Calculated properties

With PBE, we obtain for Al2TaZr (space group P4/mmm, No. 123) (remark: without LO-TO splitting) a maximum zone-center phonon frequency (no LO-TO splitting) of 303 cm⁻¹. Calculations on beta-Zr (space group Im-3m, No. 229) with MEAM (force field) yield a structural energy difference ΔE relative to the hcp phase of 18.93 meV per atom. In the lab, unstrained AlRu (Pm-3m) shows a volume of 13.39 Å³/atom (diffraction). Calculations on CsCl-type AlRu (-2.25% equibiaxial strain in (111)) with r²SCAN yield a cell volume per atom of 12.9 Å^3/atom. With PET-OMAD-S (machine-learned potential), we obtain for hcp Ti (remark: without LO-TO splitting) a maximum zone-center phonon frequency (no LO-TO splitting) of 228 cm⁻¹. As measured, Pt3Ti (Pm-3m) has a = 3.898 Å (L1_2, 298 K). With PBEsol, we obtain for Cu3Au-type Pt3Ti a calculated density of 17.73 g/cm3, an average nearest-neighbour interatomic distance of 2.757 Å, a lattice constant a of 3.899 Å and a ⟨d⟩ from the Pt site to its 12 NNs of 2.757 Å. With MACE-MPA-0 (machine-learned potential), we obtain for Heusler SnPd2Ti (space group Fm-3m, No. 225) a formation energy from the elements of -0.60 eV/atom. Calculations on AlGaInP3 (space group P3m1, No. 156) (uniaxial ε_[0001] = +2.4%, ε⊥ = 0) with PBEsol yield an electron band mass of 0.11 m_e. With PET-OMat-S (machine-learned potential), we obtain for Si2CSn (space group Fmm2, No. 42) (uniaxial ε_[001] = +2%, ε⊥ = 0) a strain energy Es of 4.020 meV per atom and a σ (uniaxial, tension positive) of 3.376 GPa. Calculations on Cu2IBr (space group P-4m2, No. 115) with PBE yield a ΔE_mix vs. F-43m CuBr and F-43m CuI of 6.660 meV per atom. In the lab, Mg2Si (Fm-3m) shows a volume of 21.22 Å³/atom (diffraction). Calculations on antifluorite Mg2Si with LAK yield a cell volume per atom of 21.0 Å^3/atom. Calculations on 2H-SiC (+1% equibiaxial strain in (10-10)) with GFN1-xTB (tight binding) yield a strain energy Es of 3.178 meV per atom and a half-trace of the in-plane stress tensor (compression negative) of 4.474 GPa. With PBEsol, we obtain for SrI2 (space group Fm-3m, No. 225) (remark: without LO-TO splitting) a maximum zone-center phonon frequency (no LO-TO splitting) of 88 cm⁻¹. Calculations on zinc blende ZnS (-1.5% equibiaxial strain in (001)) with PBEsol (remark: doubtful) yield an ε⊥ (normal to the (001) plane) of 1.818 %. With GLLB-SC, we obtain for Al2InN3 (space group I-4m2, No. 119) (-1.5% equibiaxial strain in (001)) (remark: doubtful) a hole conductivity effective mass (directional harmonic mean) of 0.625 m_e. As measured, AlAs (F-43m) has a thermal conductivity of 0.91 W/(cm K), or 91 W/(m K) (zincblende, 300 K). Calculations on zinc-blende AlAs (space group F-43m) with PBEsol yield an isotropic average of the lattice thermal conductivity tensor at 300 K of 72.55 W m-1 K-1 and a mean κ_lat of the monoisotopic crystal at T = 300 K of 72.55 W m-1 K-1. Calculations on Ba2NCl (space group R-3m, No. 166) with PBEsol yield a calculated electronic band gap of 0.93 eV.